CuAg₂NaI₄ [P4̄2m, No. 111]
functional: PET-MAD-S 1.6 (machine-learned potential)
remark: doubtful: the cell and its end members may not have kept one structure
ΔH_mix relative to Na₃CuI₄ (P4̄3m) and Ag₃CuI₄ (P4̄3m): 7.493 meV per atom

ordered Sn₀.₅Ge₀.₅O₂(010) slab [P2₁/c, No. 14], 9.8 Å thin film
functional: DFT-PBEsol
surface formation energy: 1.42 J/m^2

scheelite-type AgO₄I(001) slab, 5.8 Å thin film
functional: DFT-PBEsol
conduction band minimum below the vacuum level: 6.78 eV

α-quartz SiO₂, nitrogen dopant on an oxygen site, substitution level 1/18
functional: optB86b-vdW
computed largest gap near EF: 4.061 eV
computed electronic gap between occupied and empty levels: 0.798 eV
experimental value: undoped SiO2 (quartz, P3121): band gap 9.0 eV (approximate)

Li2TaNbO6 [R3]
functional: DFT-PBE
computed Eg: 3.44 eV

zinc-blende Si₀.₅Sn₀.₅, neutral silicon-on-tin antisite, supercell size: 32 atoms, chemical potential limit: Sn-rich
functional: DFT-r2SCAN
energy of formation: -0.28 eV

NbTiSi₄(110) slab [F222, No. 22], 6.2 Å thin film
functional: DFT-PBEsol
mean NN distance: 2.445 Å
film thickness measured between the outermost atomic centers: 5.559 Å
minimum distance between any two atoms: 2.376 Å

InSc₅N₆ [C2/m, No. 12], sulfur dopant on a nitrogen site (next to 1 In and 5 Sc), substitution level 1/12
functional: DFT-r2SCAN
remark: doubtful: it includes the strain energy of another functional's geometry
energy of substitution: 1.41 eV

SnGeSeTe [R3m, No. 160]
functional: PET-MAD-S 1.6 (machine-learned potential)
Hill shear modulus: 18.27 GPa
VRH Young's modulus: 44.75 GPa
elastic constant C11: 68.70 GPa
elastic constant C12: 16.32 GPa
elastic constant C13: 20.64 GPa
elastic constant C33: 23.90 GPa

PtSnSe [P213], (001) surface, 12.7 Å film
functional: DFT-PBE
conduction band minimum below the vacuum level: 4.64 eV

Ga₇Te₁₀ [R32, No. 155]
functional: DFT-PBE
lattice parameter a: 14.73 Å
c lattice constant: 18.17 Å
experimental value: a = 14.323, c = 17.855 Å (diffraction)

CdSnO3 [C2/m]
functional: DFT-PBEsol
lattice parameter a: 11.98 Å
b lattice parameter: 3.257 Å
c lattice constant: 7.339 Å
angle β between the conventional lattice vectors a and c: 106.7 °

rock-salt InSe [Fm-3m], (110) surface, 10.5 Å film
functional: DFT-r2SCAN
electronic density of states near the Fermi level (within about 0.2 eV): 0.370 states/eV per atom

RbBi2 [Fd-3m], K substituting for Rb, 1 in 8
functional: DFT-PBE
energy of substitution: 0.00 eV

ScAlSi2O7 [C2]
functional: DFT-PBEsol
electron effective mass: 1.50 m_0

GeSi₂O₆ [C2, No. 5]
functional: DFT-HSE06
computed Eg: 6.70 eV

SnTiSr₂O₆(100) slab [I4/m, No. 87], 5.6 Å thin film
functional: DFT-PBE
surface formation energy: 0.78 J/m^2

ordered CdS₀.₂Se₀.₈(100) slab [Imm2, No. 44], 8.7 Å thin film
functional: PBE+D3(BJ)
remark: doubtful: it includes the strain energy of another functional's geometry
surface formation energy: 0.52 J/m^2

Ga2NAs [R3m], (11-20) surface, 7.3 Å film
functional: DFT-PBE
conduction band minimum below the vacuum level: 4.43 eV

VTlO₃(010) slab [Pbcm, No. 57], 5.5 Å thin film
functional: AM05
ionization energy: 6.87 eV

NiBe₄Si [F4̄3m, No. 216], neutral beryllium-on-silicon antisite, 24-atom cell, chemical potentials of the pure elements
functional: DFT-PBE
energy of formation: -0.95 eV

Sn₃ZrHf₂N₈ [P1, No. 1], neutral vacancy on the nitrogen sublattice (site 5 of 8), 28-atom cell, chemical potentials of the pure elements
functional: RPBE
remark: doubtful: it includes the strain energy of another functional's geometry
energy of formation: 0.91 eV

SnPb₄Se₅ [C2/m, No. 12], neutral tin-on-lead antisite (site 1 of 2), 30-atom host supercell
functional: DFT-PBEsol
mean radial displacement of the defect's first coordination shell (positive outward): -0.051 Å
maximum host-atom displacement: 0.053 Å

bcc Fe [Im-3m], (001) surface, 9.9 Å film
functional: DFT-PBE
electronic density of states near the Fermi level (within about 0.2 eV): 1.164 states/eV per atom
DOS spin polarization near EF: -13.08 %
largest atomic spin magnetic moment: 2.941 μB

Co4SiGe3 [R3], Ga substituting for Si, 1 in 4
functional: PW91
remark: doubtful: it includes the strain energy of another functional's geometry
energy of substitution: 0.38 eV

ordered Cd₀.₈Zn₀.₂Te(100) slab [Imm2, No. 44], 4.6 Å thin film
functional: DFT-PBE
conduction band minimum below the vacuum level: 3.40 eV

ordered Si₀.₅Ge₀.₅(010) slab [Imm2, No. 44], 12.9 Å layer with hydrogen surface passivation
functional: RPBE
ionization energy: 4.35 eV

BiSbSe₃ [Cc, No. 9]
functional: PET-OMat-S+D3(BJ) (machine-learned potential)
volume per atom: 26.9 Å³/atom

rock-salt ScP [Fm3̄m, No. 225]
functional: PET-MAD-S 1.6 (machine-learned potential)
E_f: -1.71 eV per atom
experimental value: formation enthalpy -343 kJ/mol (298 K, Knudsen effusion at 1767-2209 K)

CuCoHf₂ [P4/mmm, No. 123]
functional: DFT-PBEsol
electronic density of states near the Fermi level (within about 0.4 eV): 0.873 states/eV per atom

TaMoS2Te2 [Cm]
functional: PBE+D3(BJ)
volume per atom: 21.4 Å³/atom

MnLi₂O₂F [Cc, No. 9]
functional: LDA+U
largest atomic spin magnetic moment: 3.727 μB